Comparing methods with experiment: volume

CuNb2O6 (Pbcn): measured: 11.26 Å³/atom (diffraction) | calculated: r²SCAN 11.3 Å³/atom; r2SCAN+U 11.32 Å³/atom
Eu4OI6 (P63mc): measured: 34.07 Å³/atom (293 K, diffraction) | calculated: PBE+U 35.81 Å³/atom; r2SCAN+rVV10 33.44 Å³/atom
P2Te2O9 (Cc): measured: 13.21 Å³/atom (298 K, diffraction) | calculated: r²SCAN 13.2 Å³/atom; GGA-PBEsol 13.22 Å³/atom; r2SCAN+rVV10 12.86 Å³/atom; PET-OMat-S (machine-learned potential) 13.9 Å³/atom; HSE 13.4 Å³/atom
NbO (Pm-3m): measured: 12.44 Å³/atom (diffraction) | calculated: GGA-PBE 12.65 Å³/atom; r²SCAN 12.5 Å³/atom; GGA-PBEsol 12.27 Å³/atom; HSE 12.3 Å³/atom; LDA 12.04 Å³/atom
C10H7Br5O2 (Cc): measured: 14.30 Å³/atom (90 K, diffraction) | calculated: r2SCAN+rVV10 13.83 Å³/atom
zabuyelite (Li2CO3): measured: 9.74 Å³/atom (diffraction); 9.88 Å³/atom (diffraction); 9.74 Å³/atom (diffraction) | calculated: GGA-PBEsol 9.701 Å³/atom; PBE0 9.76 Å³/atom; LDA 9.02 Å³/atom; r²SCAN 9.63 Å³/atom; HSE 9.78 Å³/atom
hexagonal Mn3Sn: measured: 15.77 Å³/atom (diffraction) | calculated: HSE 18.39 Å³/atom; r²SCAN 16.5 Å³/atom; HSEsol 17.65 Å³/atom; GGA-PBEsol 13.24 Å³/atom; SevenNet-0 (machine-learned potential) 14.35 Å³/atom
KTl2MoF6 (Fm-3m): measured: 18.09 Å³/atom (diffraction) | calculated: GGA-PBE 19.46 Å³/atom; MACE-MPA-0 (machine-learned potential) 19.99 Å³/atom; r2SCAN+U 18.56 Å³/atom; r²SCAN 18.46 Å³/atom
Ba3AlP3 (Cmce): measured: 30.23 Å³/atom (200 K, diffraction) | calculated: r²SCAN 30.69 Å³/atom; r2SCAN+rVV10 30.25 Å³/atom
K3SbSe3 (P213): measured: 33.51 Å³/atom (diffraction) | calculated: r2SCAN+rVV10 32.7 Å³/atom
Eu3Ni4Ga4 (I-43m): measured: 19.21 Å³/atom (diffraction) | calculated: PBE+U 19.36 Å³/atom; r²SCAN 18.51 Å³/atom; GGA-PBE 18.97 Å³/atom
monoclinic CsCoPO4: measured: 16.73 Å³/atom (diffraction) | calculated: r2SCAN+U 16.83 Å³/atom
C6H4BrNO (P21/c): measured: 12.52 Å³/atom (290 K, diffraction) | calculated: r2SCAN+D3(BJ)-ATM 11.92 Å³/atom; rVV10 11.71 Å³/atom; r2SCAN+rVV10 11.3 Å³/atom; MACE-MPA-0+D3(BJ) (machine-learned potential) 12.5 Å³/atom; r2SCAN+D3(BJ) 11.79 Å³/atom
C4H5LiO6 (P21): measured: 9.36 Å³/atom (120 K, diffraction) | calculated: r2SCAN+rVV10 9.11 Å³/atom
C6H7N3O (C2/c): measured: 9.54 Å³/atom (293 K, diffraction); 9.77 Å³/atom (292 K, diffraction); 9.13 Å³/atom (293 K, diffraction) | calculated: r2SCAN+rVV10 8.64 Å³/atom
EuNi5In (R-3m): measured: 14.70 Å³/atom (293 K, diffraction) | calculated: r²SCAN 14.47 Å³/atom